GeSi4C5 (R3m), at 5 GPa / GFN1-xTB (tight binding) / density of states within about 0.2 eV of the Fermi energy 0.150 states/eV per atom
PdAu2In3 (R3m) / GGA-PBE / density of states within about 0.2 eV of the Fermi energy 0.423 states/eV per atom
YNi2Si2 (I4/mmm), +1.6% uniaxial strain along [100] / GGA-PBE / density of states within about 0.2 eV of the Fermi energy 0.598 states/eV per atom
CsRb intermetallic (P4/mmm, no. 123), (100) plane strained biaxially by +3% / PW91 / density of states within about 0.2 eV of the Fermi energy 0.999 states/eV per atom / Fermi-surface average of vF 4.633 10⁵ m/s / E_strain 2.738 meV per atom / average of the two in-plane principal stresses (tension taken as positive) 0.147 GPa
Al3N2P (P3m1, no. 156) / GGA-PBE / density of states within about 0.2 eV of the Fermi energy 0.113 states/eV per atom
KBiNb2O6 (P4/mmm) / SCAN / density of states within about 0.2 eV of the Fermi energy 0.427 states/eV per atom
Ge2SbGaTe5 (P3m1), -0.8% biaxial strain in the (0001) plane / rev-vdW-DF2 / density of states within about 0.2 eV of the Fermi energy 0.319 states/eV per atom / E_strain 0.858 meV per atom / average of the two in-plane principal stresses (tension taken as positive) -0.562 GPa
Ru4PtNi3 intermetallic (P4/mmm, no. 123), fixed Fe4PtNi3 cell / GGA-PBEsol / density of states within about 0.2 eV of the Fermi energy 1.264 states/eV per atom
B11 TiCu / optB88-vdW / density of states within about 0.2 eV of the Fermi energy 0.599 states/eV per atom / Fermi-surface average of vF 3.997 10⁵ m/s
Ti4CN3 (Cmmm, no. 65), (001) plane strained biaxially by +2% / r²SCAN / density of states within about 0.2 eV of the Fermi energy 0.360 states/eV per atom / E_strain 13.99 meV per atom / average of the two in-plane principal stresses (tension taken as positive) 11.49 GPa
HfMoS2Te2 (P3m1, no. 156), (0001) plane strained biaxially by -0.8% / SCAN / density of states within about 0.2 eV of the Fermi energy 0.363 states/eV per atom
TaSi4C5 (P3m1, no. 156) / r2SCAN+rVV10 / density of states within about 0.2 eV of the Fermi energy 0.256 states/eV per atom
Hf2Ti2CN3 (R3m), +2% biaxial strain in the (0001) plane / AM05 / density of states within about 0.2 eV of the Fermi energy 0.384 states/eV per atom
WMoN2 (P63/mmc), +1.5% biaxial strain in the (0001) plane, other dimensions held / GGA-PBEsol / density of states within about 0.2 eV of the Fermi energy 0.380 states/eV per atom
WTeO6 (P4/mmm, no. 123) / r²SCAN (remark: doubtful) / density of states within about 0.2 eV of the Fermi energy 0.022 states/eV per atom
Ti3PtSi4 (Pm), +0.5% uniaxial strain along [010] / GGA-PBE / density of states within about 0.2 eV of the Fermi energy 0.644 states/eV per atom / E_strain 0.181 meV per atom / uniaxial stress (tension positive) 0.739 GPa
chromium antimonide (CrSb) (P6_3/mmc, no. 194), fixed CrAs cell / LDA (VWN) / density of states within about 0.2 eV of the Fermi energy 0.790 states/eV per atom / Fermi-surface average of vF 2.926 10⁵ m/s / spin polarization near the Fermi level 8.99 % / highest spin moment of any atom 1.645 Bohr magnetons [expt.: unstrained CrSb (hexagonal, P63/mmc): ordered moment 2.7 μB (for Cr, neutron diffraction)]
copper (Cu) (I4/mmm, no. 139), P = 9 GPa / rSCAN / density of states within about 0.2 eV of the Fermi energy 0.278 states/eV per atom / Fermi-surface average of vF 11.65 10⁵ m/s
Zn3Sn2Se2Te3 (I4mm, no. 107), P = 2 GPa / GGA-PBE / density of states within about 0.2 eV of the Fermi energy 0.256 states/eV per atom
copper monosulfide (CuS) (P6_3mc, no. 186) / GGA-PBEsol / density of states within about 0.2 eV of the Fermi energy 0.757 states/eV per atom
fcc platinum / r²SCAN / density of states within about 0.2 eV of the Fermi energy 1.774 states/eV per atom / Fermi-surface average of vF 4.187 10⁵ m/s / arithmetic mean of the Voigt and Reuss shear moduli 52.25 GPa / Young's modulus E in the Hill approximation 147.1 GPa / C11 320.2 GPa / C12 238.1 GPa [expt.: shear modulus 61 GPa (fcc), Young's modulus 170 GPa (fcc), C11 358 GPa (extrapolated to 0 K), C12 251 GPa (cubic, single crystal, 298 K)]
SiSn (P6_3/mmc, no. 194) / optB88-vdW / density of states within about 0.2 eV of the Fermi energy 0.552 states/eV per atom / Fermi-surface average of vF 10.04 10⁵ m/s / relative total energy (I-4m2 phase taken as zero) 27.99 meV per atom
Cu6GaSn intermetallic (Pmm2, no. 25) / GGA-PBEsol (remark: doubtful: the k-mesh, or the interpolation on it, may be too coarse) / density of states within about 0.2 eV of the Fermi energy 0.281 states/eV per atom
BaAg2Ga intermetallic (R-3m, no. 166), (0001) plane strained biaxially by +1.5% / r²SCAN / density of states within about 0.2 eV of the Fermi energy 0.543 states/eV per atom
tantalum nitride (TaN) (P-62m, no. 189), (0001) plane strained biaxially by +1% / GGA-PBEsol (remark: doubtful: the k-mesh, or the interpolation on it, may be too coarse) / density of states within about 0.2 eV of the Fermi energy 0.096 states/eV per atom
rock-salt scandium antimonide (Fm-3m, no. 225) / DFT-LDA / density of states within about 0.2 eV of the Fermi energy 0.185 states/eV per atom / Fermi-surface average of vF 6.771 10⁵ m/s
Sr2PbNbO6 (P4/mmm) / r2SCAN+rVV10 / density of states within about 0.2 eV of the Fermi energy 0.085 states/eV per atom
WMoN3F3 (Cm, no. 8), (100) plane strained biaxially by -1.2% / GGA-PBEsol / density of states within about 0.2 eV of the Fermi energy 0.388 states/eV per atom / E_strain 4.476 meV per atom / average of the two in-plane principal stresses (tension taken as positive) -3.479 GPa
ScRuZn2 (Fm-3m) / GGA-PBEsol / density of states within about 0.2 eV of the Fermi energy 1.048 states/eV per atom / Fermi-surface average of vF 3.430 10⁵ m/s
nickel silver silicide (NiAgSi4) (P4/mmm, no. 123), ε_biax = -3% in the (001) plane, all other strains zero / GGA-PBEsol / density of states within about 0.2 eV of the Fermi energy 0.342 states/eV per atom / average of the two in-plane principal stresses (tension taken as positive) -8.523 GPa
Na4CdTl3 (P-4m2) / PBE+D3(BJ) (remark: doubtful) / density of states within about 0.2 eV of the Fermi energy 0.283 states/eV per atom
niobium (Nb) (Im-3m, no. 229), (001) plane strained biaxially by -1% / WC / density of states within about 0.2 eV of the Fermi energy 1.477 states/eV per atom / Fermi-surface average of vF 5.727 10⁵ m/s